[r2SCAN] ScAlO₃ (scandium orthoaluminate) in Cm, No. 8: atomic volume = 11 Å^3/atom [expt.: ScAlO3 (Pnma): volume 9.30 Å³/atom (283 K, diffraction)]
[AM05] rock-salt silver(I) bromide, biaxially strained by -0.5% in the (111) plane: atomic volume = 23 Å^3/atom [expt.: unstrained AgBr (Fm-3m): volume 24.07 Å³/atom (diffraction)]
[r2SCAN] ordered Mg₅Al₁.₅In₀.₅ in Cm, No. 8: atomic volume = 21 Å^3/atom
[PBEsol] SrCaVO₄ in I4mm, No. 107, uniaxial strain ε = -0.8% along [001]: atomic volume = 12 Å^3/atom
[PET-OMAD-S (machine-learned potential)] ordered Sn₁.₅Ge₁.₅N₄ in Pm, No. 6, biaxially strained by +0.75% in the (001) plane: atomic volume = 14 Å^3/atom
[PBEsol] ordered Mg₀.₅Zn₀.₅O in Pmn2₁, No. 31: atomic volume = 12 Å^3/atom
[r2SCAN] cubic lead titanium oxide in Pm3̄m, No. 221: atomic volume = 12 Å^3/atom [expt.: PbTiO3 (P4mm): volume 12.68 Å³/atom (298 K, diffraction)]
[PBEsol] AlB2-type tungsten diboride: atomic volume = 9 Å^3/atom [expt.: volume 8.03 Å³/atom (diffraction)]
[PET-OMAD-S (machine-learned potential)] NiAs-type PtSb, biaxially strained by +1% in the (0001) plane: atomic volume = 21 Å^3/atom [expt.: unstrained PtSb (P63/mmc): volume 20.20 Å³/atom (diffraction)]
[LDA] Co₃PdSi₈ in Pmmm, No. 47: atomic volume = 13 Å^3/atom
[PBEsol] Ni₃Cu₃InBi in Pm, No. 6, biaxially strained by +1% in the (001) plane: atomic volume = 14 Å^3/atom
[PBEsol] FeB-type hafnium monosilicide: atomic volume = 17 Å^3/atom [expt.: volume 16.97 Å³/atom (diffraction)]
[PBE] scheelite-type sodium lanthanum double tungstate in I4̄, No. 82: atomic volume = 14 Å^3/atom
[PBEsol] Ba3GeTe4 in Pm-3m: atomic volume = 39 Å^3/atom
[PET-OMAD-S (machine-learned potential)] Ag₃Ga₃Sn₂ in Pmm2, No. 25: atomic volume = 20 Å^3/atom
[r2SCAN] sinoite (disilicon dinitride oxide), biaxially strained by -2% in the (010) plane: atomic volume = 11 Å^3/atom [expt.: unstrained Si2N2O (Cmc21): volume 11.76 Å³/atom (diffraction)]
[PET-OMAD-S (machine-learned potential)] KLaHf₂O₆ in Fm3̄m, No. 225, under 8 GPa pressure: atomic volume = 13 Å^3/atom
[SevenNet-0 (machine-learned potential)] ordered In₀.₅GaAl₀.₅O₃ in R3, No. 146, uniaxial strain ε = +0.5% along [11̄00]: atomic volume = 11 Å^3/atom
[BLYP] NbFeSb in F-43m: atomic volume = 18 Å^3/atom
[MACE-MPA-0 (machine-learned potential)] InGa₄YN₆ in P3m1, No. 156: atomic volume = 13 Å^3/atom
[r2SCAN] ZrSi₂O₆ in C222, No. 21, under 1.5 GPa pressure: atomic volume = 17 Å^3/atom
[PBEsol] Na₃Fe₃NiO₈ in R3̄m, No. 166 (remark: doubtful): atomic volume = 10 Å^3/atom
[PBE] ordered Zr₀.₅Hf₀.₅WSi₂ in Pmm2, No. 25, under 4 GPa pressure: atomic volume = 16 Å^3/atom
[PBEsol] ordered Ga₀.₅Al₀.₅N in P3m1, No. 156, under 5 GPa pressure: atomic volume = 11 Å^3/atom
[MACE-MPA-0 (machine-learned potential)] Fe₃NiB₄ in Imm2, No. 44, uniaxial strain ε = -2% along [001]: atomic volume = 8 Å^3/atom
[optB86b-vdW] ordered Si₁.₅Ge₃.₅C in Cm, No. 8: atomic volume = 19 Å^3/atom
[r2SCAN] TiAu2 in I4/mmm: atomic volume = 17 Å^3/atom [expt.: volume 16.74 Å³/atom (diffraction)]
[SevenNet-0 (machine-learned potential)] GeTiO₄ in I4₁md, No. 109: atomic volume = 10 Å^3/atom
[GFN1-xTB (tight binding)] ordered W₀.₅Mo₀.₅S₂ in R3m, No. 160, biaxially strained by +2.25% in the (0001) plane: atomic volume = 18 Å^3/atom
[PBEsol] PtCuAl₄ in Cmmm, No. 65, under 12 GPa pressure: atomic volume = 15 Å^3/atom
[PET-OMat-S (machine-learned potential)] YP₂ in P6/mmm, No. 191: atomic volume = 19 Å^3/atom
[Stillinger-Weber (force field)] ordered Cd₀.₅Hg₀.₅Se₀.₅Te₀.₅ in P3m1, No. 156, biaxially strained by -1% in the (0001) plane: atomic volume = 31 Å^3/atom